Calculated properties

In4Se3 (Pnnm), temperature: 300 by DFT (PBEsol) => c-axis lattice thermal conductivity at 300 K (BTE, PBEsol) 0.94 W m⁻¹ K⁻¹; vs observed: thermal conductivity 1 W/(m K) (polycrystal, 298 K, spark plasma sintered, micron-sized grains)
Cu2Ga2Te3S (C2), temperature: 300 by DFT (PBEsol) => c-axis lattice thermal conductivity at 300 K (BTE, PBEsol) 8.11 W m⁻¹ K⁻¹
Ag2HgSiTe4 (I-4), temperature: 300 by DFT (PBEsol) => c-axis lattice thermal conductivity at 300 K (BTE, PBEsol) 0.69 W m⁻¹ K⁻¹
Ba2Al2O5 (Pbca), temperature: 300 by DFT (PBEsol) => c-axis lattice thermal conductivity at 300 K (BTE, PBEsol) 1.48 W m⁻¹ K⁻¹
KGe3As3 (Pnma), temperature: 300 by DFT (PBEsol) => c-axis lattice thermal conductivity at 300 K (BTE, PBEsol) 0.32 W m⁻¹ K⁻¹
SrMg2Bi2 (P-3m1), temperature: 300 by DFT (PBEsol) => c-axis lattice thermal conductivity at 300 K (BTE, PBEsol) 4.39 W m⁻¹ K⁻¹
BaSiO3 (R-3m), temperature: 300 by DFT (PBEsol) => c-axis lattice thermal conductivity at 300 K (BTE, PBEsol) 8.26 W m⁻¹ K⁻¹
Ba2CaUO6 (P2_1/c), temperature: 300 by DFT (PBEsol) => c-axis lattice thermal conductivity at 300 K (BTE, PBEsol) 1.66 W m⁻¹ K⁻¹
double perovskite Sr2CaUO6, temperature: 300 by DFT (PBEsol) => c-axis lattice thermal conductivity at 300 K (BTE, PBEsol) 2.60 W m⁻¹ K⁻¹
ZnIn2Te4 (I-4), temperature: 300 by DFT (PBEsol) => c-axis lattice thermal conductivity at 300 K (BTE, PBEsol) 2.51 W m⁻¹ K⁻¹; vs observed: thermal conductivity 2.1 W/(m K) (300 K)
Sr4Al6O12Te (I-43m), temperature: 300 by DFT (PBEsol) => c-axis lattice thermal conductivity at 300 K (BTE, PBEsol) 1.42 W m⁻¹ K⁻¹
HgZnSeS (R3m), temperature: 300 by DFT (PBEsol) => c-axis lattice thermal conductivity at 300 K (BTE, PBEsol) 1.96 W m⁻¹ K⁻¹
chalcopyrite CdSiSb2, temperature: 300 by DFT (PBEsol) => c-axis lattice thermal conductivity at 300 K (BTE, PBEsol) 4.96 W m⁻¹ K⁻¹
BaSe3 (P-421m), temperature: 300 by DFT (PBEsol) => c-axis lattice thermal conductivity at 300 K (BTE, PBEsol) 1.12 W m⁻¹ K⁻¹; vs observed: thermal conductivity 1.07 W/(m K) (polycrystal, 295 K, total thermal conductivity of a semiconductor)
Zn2Si2SbAs3 (C2), temperature: 300 by DFT (PBEsol) => c-axis lattice thermal conductivity at 300 K (BTE, PBEsol) 15.02 W m⁻¹ K⁻¹
Al4SnSb2Te (I-42m), temperature: 300 by DFT (PBEsol) => c-axis lattice thermal conductivity at 300 K (BTE, PBEsol) 18.26 W m⁻¹ K⁻¹
HgCd4Te5 (R3m), temperature: 300 by DFT (PBEsol) => c-axis lattice thermal conductivity at 300 K (BTE, PBEsol) 1.94 W m⁻¹ K⁻¹
rutile SnO2, temperature: 300 by DFT (PBEsol) => c-axis lattice thermal conductivity at 300 K (BTE, PBEsol) 49.94 W m⁻¹ K⁻¹; vs observed: thermal conductivity 51.4 W/(m K) (tetragonal, single crystal, along c, 298 K, laser flash)
CdZn3Se4 (P-43m), temperature: 300 by DFT (PBEsol) => c-axis lattice thermal conductivity at 300 K (BTE, PBEsol) 8.33 W m⁻¹ K⁻¹
Li2MgSiS4 (Pmn2_1), temperature: 300 by DFT (PBEsol) => c-axis lattice thermal conductivity at 300 K (BTE, PBEsol) 8.61 W m⁻¹ K⁻¹
Hf3SnO8 (P2), temperature: 300, grain: 20 by DFT (PBEsol) => c-axis lattice thermal conductivity at 300 K (BTE, PBEsol) 10.07 W m⁻¹ K⁻¹
thiogallate-type CdAl2Se4, temperature: 300, grain: 20 by DFT (PBEsol) => c-axis lattice thermal conductivity at 300 K (BTE, PBEsol) 4.43 W m⁻¹ K⁻¹
BeSiSb2 (I-42d), temperature: 300 by DFT (PBEsol) => c-axis lattice thermal conductivity at 300 K (BTE, PBEsol) 66.76 W m⁻¹ K⁻¹
zinc-blende CdTe, temperature: 300 by DFT (PBEsol) => c-axis lattice thermal conductivity at 300 K (BTE, PBEsol) 5.93 W m⁻¹ K⁻¹; vs observed: thermal conductivity 7.5 W/(m K) (300 K)
Ag2AlBSe4 (I-4), temperature: 300 by DFT (PBEsol) => c-axis lattice thermal conductivity at 300 K (BTE, PBEsol) 0.59 W m⁻¹ K⁻¹
Ba3Sb2P (P-62m), temperature: 300 by DFT (PBEsol) => c-axis lattice thermal conductivity at 300 K (BTE, PBEsol) 1.63 W m⁻¹ K⁻¹
ZrOSe (P2_13), temperature: 300 by DFT (PBEsol) => c-axis lattice thermal conductivity at 300 K (BTE, PBEsol) 7.59 W m⁻¹ K⁻¹
CdAlAsSe (R3m), temperature: 300 by DFT (PBEsol) => c-axis lattice thermal conductivity at 300 K (BTE, PBEsol) 8.07 W m⁻¹ K⁻¹
ThW2O8 (C2/c), temperature: 300 by DFT (PBEsol) => c-axis lattice thermal conductivity at 300 K (BTE, PBEsol) 0.88 W m⁻¹ K⁻¹
orthorhombic MgSiN2 (Pna21), temperature: 300, grain: 1000 by DFT (PBEsol) => c-axis lattice thermal conductivity at 300 K (BTE, PBEsol) 54.50 W m⁻¹ K⁻¹; vs observed: thermal conductivity 21.9 W/(m K) (ceramic)
Cd2ZnTe3 (Cc), temperature: 300 by DFT (PBEsol) => c-axis lattice thermal conductivity at 300 K (BTE, PBEsol) 4.31 W m⁻¹ K⁻¹
chalcopyrite MgSiAs2, temperature: 300 by DFT (PBEsol) => c-axis lattice thermal conductivity at 300 K (BTE, PBEsol) 10.85 W m⁻¹ K⁻¹